First-principles data

HSE06 with spin-orbit coupling gives Bi2Te3 (No. 166) a spin splitting at the bottom of the conduction band with the HSE06 hybrid functional of 0.000 meV, a bandgap calculated using HSE06 with SOC of 0.17 eV, a valence-band-edge spin splitting calculated with HSE06 of 0.000 meV, a HSE06 conduction-band-edge Rashba constant of 0.00 eV Å, a Rashba parameter at the valence band maximum (HSE06) of 0.00 eV Å and a difference between the minimum direct gap and the fundamental gap (HSE06+SOC) of 0.00 eV. When it is measured, the band gap is 0.15 eV (rhombohedral tetradymite, spectroscopy).
HSE06 with spin-orbit coupling gives AlHSe2 (No. 28) a spin splitting at the bottom of the conduction band with the HSE06 hybrid functional of 11 meV, a bandgap calculated using HSE06 with SOC of 3.88 eV, a uniaxial share of the spin texture around the valence band maximum, calculated with HSE06 of 100 %, a valence-band-edge spin splitting calculated with HSE06 of 34 meV, a Rashba parameter at the valence band maximum (HSE06) of 0.37 eV Å and a difference between the minimum direct gap and the fundamental gap (HSE06+SOC) of 0.16 eV.
HSE06 with spin-orbit coupling predicts that BaF12Sb2 (No. 2) has a spin splitting at the bottom of the conduction band with the HSE06 hybrid functional of 0.000 meV, a bandgap calculated using HSE06 with SOC of 7.57 eV, a valence-band-edge spin splitting calculated with HSE06 of 0.000 meV, a HSE06 conduction-band-edge Rashba constant of 0.00 eV Å, a Rashba parameter at the valence band maximum (HSE06) of 0.00 eV Å and a difference between the minimum direct gap and the fundamental gap (HSE06+SOC) of 0.00 eV.
HSE06 with spin-orbit coupling predicts that BiHLa4O9S3 (No. 7) has a spin splitting at the bottom of the conduction band with the HSE06 hybrid functional of 570 meV, a bandgap calculated using HSE06 with SOC of 2.52 eV, a valence-band-edge spin splitting calculated with HSE06 of 43 meV, a difference between the minimum direct gap and the fundamental gap (HSE06+SOC) of 0.15 eV and a valley splitting at the valence band maximum (HSE06) of 0.000 meV.